PBE+D3(BJ) gives Sn2SSe3 (space group C2/m, no. 12) a volume of 25 Å³ per atom.
PBE predicts that a neutral missing Mg atom (V_Mg) (site 1 of 3) in Zn2CdMg3O6 (space group P3m1, no. 156) (36-site supercell, all Δμ = 0 relative to the elemental phases) has a defect formation energy of 8.3 eV.
HSE06@PBE predicts that the KF(001) surface (space group Fm-3m, no. 225) (5.3 Å thick film) has an ionization potential of 7.8 eV. Experiment gives KF (Fm-3m) an ionisation energy of 10.44 eV (photoelectric threshold).
PBE+D3(BJ) predicts that BiSnSr2P2 (space group P4mm, no. 99) has a density of states within about 0.4 eV of the Fermi level of 0.268 states/eV per atom.
rev-vdW-DF2 predicts that a two-dimensional structure of 2H-WTe2 (N = 2 layers) has an electron affinity of 3.9 eV.
PBE gives the (110) surface of HfZrO4 (space group I41/a) (7.2 Å film) a mean distance to the nearest neighbour of 2.020 Å, a distance between the film's outermost nuclei of 5.686 Å and a shortest distance between two atoms of 2.002 Å.
LDA predicts that a two-dimensional structure of In2TeSe (space group Pmn2_1, no. 31) (1L nanosheet) (remark: doubtful: it includes the strain energy of another functional's geometry) has an energy of formation of -0.4 eV per atom.
PBE gives AgPt (space group P4/mmm) a density of 15.19 g/cm³, a mean distance to the nearest neighbour of 2.787 Å, a mean distance from Ag to its 12 nearest neighbours of 2.864 Å and a mean distance from Pt to its 12 nearest neighbours of 2.864 Å.
PBEsol gives TaAsP (space group C2/m, no. 12) a bulk modulus of 163 GPa.
PBE predicts that a neutral interstitial N atom (N_i) in IrRhO4 (space group Cmmm, no. 65) (24-atom supercell) has a largest shift of a host atom of 1.214 Å.
r²SCAN predicts that NbTiSi4 (space group F222, no. 22) has a density of states within about 0.4 eV of the Fermi level of 0.259 states/eV per atom.
LDA predicts that the (100) surface of TaSiAs (space group P4/nmm) (5.2 Å film) (remark: doubtful: it includes the strain energy of another functional's geometry) has a surface energy of 2.3 J/m².
SevenNet-0 (machine-learned potential) gives wurtzite CdO (space group P6_3mc, no. 186) a volume of 17 Å³ per atom. When CdO (Fm-3m) is measured, the volume is 12.94 Å³/atom (diffraction).
PET-OMat-S (machine-learned potential) gives Ta on a lattice site (Ta_Nb) in Nb (space group Im-3m, no. 229) (1 out of 32) a substitution energy of 0.0 eV.
LDA predicts that the (001) face of reidite (ZrSiO4) (space group I4_1/a, no. 88) (5.3 Å thick film) (remark: doubtful: it includes the strain energy of another functional's geometry) has a surface energy of 1.4 J/m².
r²SCAN+rVV10 predicts that a neutral missing O atom (V_O) in TaLaBa2O6 (space group R-3, no. 148) (30-site supercell, all Δμ = 0 relative to the elemental phases) (remark: doubtful: it includes the strain energy of another functional's geometry) has a defect formation energy of 6.9 eV.
PBEsol predicts that WIrO4 (space group P-421m) has a volume of 11 Å³ per atom.
WC predicts that HfLi8O6 (space group R-3, no. 148) (remark: doubtful: it includes the strain energy of another functional's geometry) has an energy of formation of -2.3 eV per atom.
LDA predicts that C15 Mo2Zr (space group Fd-3m, no. 227) has a density of states within about 0.4 eV of the Fermi level of 0.648 states/eV per atom.
PBEsol predicts that C incorporated on the N sublattice (C_N) (site 4 of 4) in ZnMgSi2N4 (space group P2_1, no. 4) (x_C = 12.5%) has a net spin moment of the cell of 1 μB and a largest spin moment on one atom of 0.209 μB.
PBE gives the Al2AsSb(11-20) surface (space group R3m, no. 160) (10.6 Å thick film) an ionization potential of 5.0 eV.
r²SCAN+D4 predicts that a neutral In self-interstitial (In_i) in In2SeS (space group R3m, no. 160) (28-atom supercell) has a computed widest gap near the Fermi level of 0.398 eV and a computed gap between filled and empty levels of 0.000 eV.
PBEsol predicts that a neutral missing Si atom (V_Si) in MnLaSi (space group P4/nmm, no. 129) (24-atom supercell) has a density of states within about 0.4 eV of the Fermi level of 0.976 states/eV per atom, a spin polarisation near the Fermi level of -40.42 %, a net spin moment of the cell of 15.14 μB and a largest spin moment on one atom of 2.156 μB.
PBE predicts that CdAgSb (space group F-43m, no. 216) has a density of states within about 0.2 eV of the Fermi level of 0.312 states/eV per atom and a mean Fermi velocity of 9.161 10⁵ m/s.
MS2 predicts that PdPtGe (space group P-62m, no. 189) (remark: doubtful: it includes the strain energy of another functional's geometry) has an energy of formation of -0.5 eV per atom.
PBE+D3(BJ) predicts that a two-dimensional structure of W2SSe3 (space group P2_1/m, no. 11) (N = 2 layers) (remark: doubtful) has a mean electron mass of 0.74 electron masses.
HSE06@PBE gives the Mg3SSeTe(11-20) surface (space group P3m1, no. 156) (4.2 Å thick film) a computed band gap of 3.8 eV.
PET-MAD-S 1.6+D3(BJ) (machine-learned potential) predicts that a two-dimensional structure of MoSSe (space group Cm, no. 8) (1L nanosheet) has a cleavage energy of 0.4 J/m².
PBE predicts that the TaLaO4(100) surface (space group I-4m2, no. 119) (10.0 Å thick film) has a surface energy of 0.5 J/m².
vdW-DF-cx gives the Si3Ge2C3(110) surface (space group Fmm2, no. 42) (4.7 Å thick film) (remark: doubtful: it includes the strain energy of another functional's geometry) a surface energy of 1.6 J/m².
r²SCAN predicts that the AlGa4As5(11-20) surface (space group R3m, no. 160) (6.1 Å thick film) has a computed band gap of 0.6 eV. In the lab, Al0.2Ga0.8As (alloy, F-43m) shows a band gap of 1.76 eV (film, low temperature, -400 mV bias, photocurrent onset).
PBEsol gives Cd incorporated on the Al sublattice (Cd_Al) in AlNi4La (space group P-6m2, no. 187) (1 out of 6) a lattice constant a of 5.125 Å, a lattice constant c of 3.858 Å, a mean distance from the doped site to its 6 nearest neighbours of 2.535 Å and a change in volume per atom of 1.193 %.